Q: What does hybrid DFT (HSE06) give for the CuPt-ordered In2PAs(11-20) surface (R3m) (t_film = 8.5 Å)?
A: The electron affinity (EA) is 3.67 eV.

Q: What does HSE03 give for a (11-20)-oriented film of InAlP2 (approximately 8 Å thick, {110} in cubic notation)?
A: The ionization potential is 5.85 eV.

Task: estimate the DFT (PBE) result for the Ru2Pt(001) surface (Immm) (t_film = 4.1 Å) (remark: doubtful: it includes the strain energy of another functional's geometry).
Answer: E_surf 2.96 J/m2

Task: estimate the WC result for TiNbMo2 (Imm2).
Answer: N(E) within ~0.2 eV of E_F 0.841 states/eV per atom and average v_F 4.398 10⁵ m/s

Q: What does DFT (PBEsol) give for Y2TaNbO8 (P1)?
A: The atomic volume is 11.7 Å^3/atom.

Task: estimate the DFT (PBE) result for vanadium incorporated on the Cd sublattice in MgCdTe2 (R3m) (biaxially strained by +0.75% in the (0001) plane ({111} in cubic notation), 14.3% replaced by vanadium).
Answer: M_tot per cell 3 μ_B and maximum site-projected spin moment 2.378 μ_B

Q: What does PBEsol+D3(BJ) give for Cd4P6ICl (C2) (remark: doubtful: it includes the strain energy of another functional's geometry)?
A: The E_mix (ref. Cd2P3Cl and Cd2P3I, both C2/c) is 4.592 meV atom⁻¹.

Q: What does vdW-DF2 give for an atomically thin sheet of TaS2 (R-3m) (layer count 2)?
A: The work function Φ is 5.27 eV.
Experimentally, TaS2 (P63/mmc) has a work function of 5.6 eV.

Task: estimate the DFT (PBEsol) result for Si incorporated on the Hf sublattice in t-HfO2 (substituted fraction x = 1/8).
Answer: theoretical width of the largest electronic gap close to E_F 4.232 eV and theoretical HOMO-LUMO gap 4.232 eV
Measurements on undoped HfO2 (phase not stated) find a band gap of 5.68 eV.

Q: What does DFT (PBE) give for a neutral In vacancy in InGaO3 (R-3) (40-site supercell, all Δμ = 0 relative to the elemental phases)?
A: The formation energy E_f is 7.63 eV.

Q: What does DFT (PBE) give for In incorporated on the Na sublattice in NaAg2 (Fd-3m) (substituted fraction x = 1/8)?
A: The unit-cell edge length a is 8.003 Å, the doped-site bond distance d_avg, averaged over the 16 nearest neighbours is 3.341 Å and the change in average atomic volume is -0.572 %.

Q: What does PBE+D3(BJ) give for an atomically thin sheet of YBi2SbS6 (Cm) (1 monolayer)?
A: The cleavage energy E_cl is 0.33 J/m2.

Q: What does DFT (PBEsol) give for the (100) surface of Li2MgZrO4 (I-4m2) (10.5 Å film)?
A: The E_surf is 0.97 J/m2.

Q: What does DFT (PBE) give for a neutral Al vacancy in GaAlAsSb (R3m) (supercell of 28 atoms)?
A: The average outward displacement of the defect's nearest neighbors is -0.183 Å and the largest host-atom relaxation distance is 0.413 Å.

Q: What does DFT (PBE) give for the MnP-type NiSi(001) surface (Pnma) (t_film = 14.0 Å)?
A: The N(E) within ~0.2 eV of E_F is 0.432 states/eV per atom.

Q: What does DFT (PBEsol) give for the alpha-Ga2O3(0001) surface (t_film = 6.7 Å)?
A: The mean nearest-neighbor separation is 1.866 Å, the distance between the top and bottom atomic planes of the slab is 4.506 Å and the shortest interatomic distance is 1.781 Å.